formula, symmetry, case, theory, remark, result, experimental value
Mg30SnTe32, "P-43m, #215", -, r²SCAN+rVV10, -, magnetic moment per atom 0.0 μB per atom, -
La2NiO4, "P4_2/ncm, #138", interstitial oxygen (O_i), r²SCAN+U, -, interstitial oxygen binding energy -0.10 eV; relaxation volume of one O interstitial -2.2 Å³; ΔM_tot of the cell on adding one O atom 2 μB; absolute value of the volume change upon addition of a single oxygen atom 2.2 Å³, -
K4BaY6S12, "C2/m, #12", -, r²SCAN+rVV10, -, heat of formation -2.3 eV/atom, -
PdPtGe2, "P2_1/m, #11", -, DFT (r2SCAN), -, bulk modulus 145 GPa, -
rubidium fluoride, "P6_3/mmc, #194", -, r²SCAN+rVV10, -, heat of formation -2.9 eV/atom, "RbF (B1, Fm-3m): formation enthalpy -557.7 kJ/mol (298.15 K)"
ZnBeGe2N4, "I-4, #82", -, r²SCAN+rVV10, -, bulk modulus 200 GPa, -
ThZrO4, "C2/c, #15", -, DFT (r2SCAN), -, heat of formation -3.9 eV/atom, -
NaMgPt6Ag2B2, "P6/mmm, #191", -, DFT (r2SCAN), -, calculated density 12.36 g/cc; decomposition energy (negative if stable) 82 meV atom⁻¹; atomisation energy per atom 4.97 eV/atom; D(EF) 0.27 per eV per atom, -
spinel magnesium scandium selenide, -, -, hybrid DFT (HSE06), -, theoretical Eg 2.0 eV, "band gap 2.3 eV (powder, optical absorption)"
Mg5TeSe4, I4/m, -, "the study of doping limits (r²SCAN+rVV10, against HSE06's band edges)", -, "VBM-referenced Fermi energy at the hole-doping limit 0.23 eV; upper limit of the Fermi level under n-type doping, measured down from the CBM -0.34 eV; higher of the two doping limits, each measured into the gap from its band edge 0.23 eV", -
Fe2O(PO4), C2/c, -, r²SCAN+U, -, highest magnetic moment on any atom 3.93 μB; saturation magnetic polarisation Js 0.00 T; energy of the lowest non-ferromagnetic order relative to the ferromagnetic state -58 meV per magnetic atom, "Fe2O(PO4) (Pnma): ordered moment 4.22 μB (for Fe, the larger of two iron sites, at 12.1 K)"
CsLiO, "Cmce, #64", -, hybrid DFT (HSE06), -, mean atomic volume 24 A^3/atom, -
MnHfO3, R-3, -, r²SCAN+U+rVV10, -, G-modulus 60 GPa; Young's modulus E 160 GPa, -
Ag2Zn11Al3, P-6m2, -, r²SCAN+rVV10, -, heat of formation 0.0 eV/atom, -
Bi2CdO4, "R-3m, #166", -, r²SCAN+rVV10, -, magnetic moment per atom 0.0 μB per atom, -
ScHf2CN2, "P4/nmm, #129", -, DFT (r2SCAN), -, mean atomic volume 12 A^3/atom, -
SrHf2O5(011) slab, "Amm2, #38", -, DFT (r2SCAN), -, surface formation energy 1.1 J m⁻², -
Nb3Se2S4, "P4_2/n, #86", -, DFT (r2SCAN), -, mean atomic volume 21 A^3/atom, -
La7Cu6RhO21, "R-3, #148", -, DFT (r2SCAN), -, heat of formation -2.3 eV/atom, -
Cu6TaO8Cl, "Fm-3m, #225", -, r²SCAN+U+rVV10, -, mean atomic volume 12 A^3/atom, -
Pa2ZrN3(011) slab, "Immm, #71", -, DFT (r2SCAN), "on (011), next to Pa and Zr", "DFT-r2SCAN reaction barrier for N2 dissociation from the adsorbed molecular precursor 0.82 eV; EFS(N2 dissociation, adjacent fragments, r²SCAN) -5.37 eV; r2SCAN saddle-point energy for N2 dissociation -2.910 eV", -
ZnV3O8, Ima2, -, r²SCAN+U, the magnetic order is undecided, magnetic moment per atom 0.1 μB per atom, -
Ti3TaIr2O(111) slab, "Fd-3m, #227", -, DFT (r2SCAN), -, surface formation energy 2.4 J m⁻², -
B1 strontium oxide, -, nitrogen at the oxygen position (NO), "r²SCAN, against HSE06's band edges", -, donor depth below Ec 3.59 eV; acceptor ionization energy 2.58 eV; depth of the deepest nitrogen defect level 2.22 eV, -